Computed values

hexagonal SnO2 in P6222 by MACE-MPA-0 (machine-learned potential) => volume 23.0 Å³ per atom; vs measured: SnO2 (P42/mnm): volume 11.97 Å³/atom (diffraction)
orthorhombic Nb2Se5 in Pmm2 by DFT (PBEsol) => density of states within about 0.4 eV of the Fermi level 0.478 states/eV per atom
orthorhombic LiHfZr2 in Pmm2 by MACE-MPA-0 (machine-learned potential) => formation energy 0.21 eV per atom
In3GaP4 in P-4m2, +1.6% biaxial strain in the (001) plane, other dimensions held by PBE+D3 => calculated band gap 0.54 eV; vs measured: In0.75Ga0.25P (P63mc): band gap 1.6 eV (nanostructure, 10 K, photoluminescence assigned to band-to-band emission)
orthorhombic Si2CO6 in C222, at 5 GPa by MACE-MPA-0+D3(BJ) (machine-learned potential) => volume 11.4 Å³ per atom
trigonal InGaN2 in P3m1, +2% biaxial strain in the (0001) plane by GFN1-xTB (tight binding) => volume 15.4 Å³ per atom
tetragonal Na2Mg2CS in P4mm by DFT (PBEsol) => formation energy -0.22 eV per atom
hexagonal TiCoSi in P-62m, +1% uniaxial strain along [1-100] by DFT (PBEsol) => volume 12.6 Å³ per atom
trigonal ScGaAlN3 in P3m1 by PET-MAD-S 1.6 (machine-learned potential) => lowest optical phonon at the zone centre (negative if imaginary) 140.5 cm⁻¹
SrPbHf2O6 in Amm2, -2.4% uniaxial strain along [010] by HSE06@PBE => calculated band gap 4.60 eV
monoclinic GeSi3C3Sn in C2, +4.5% biaxial strain in the (001) plane, other dimensions held by optB88-vdW => hole mass (harmonic mean over directions) 0.541 m_e
monoclinic Mg5Al in P2/m by LAK => density of states within about 0.4 eV of the Fermi level 0.347 states/eV per atom
orthorhombic AlVAs2I2 in Amm2, +3% uniaxial strain along [100] by DFT-LDA => density of states within about 0.4 eV of the Fermi level 0.616 states/eV per atom, largest spin moment on one atom 2.139 μB
cubic AuMnSi in F-43m by DFT (r2SCAN) => volume 17.9 Å³ per atom
MgZnSe2 in P3m1 by GLLB-SC => calculated smallest direct gap 2.943 eV
tetragonal TiMoN2 in P4/mmm by DFT (r2SCAN) => density of states within about 0.2 eV of the Fermi level 0.564 states/eV per atom, mean Fermi velocity 5.414 10⁵ m/s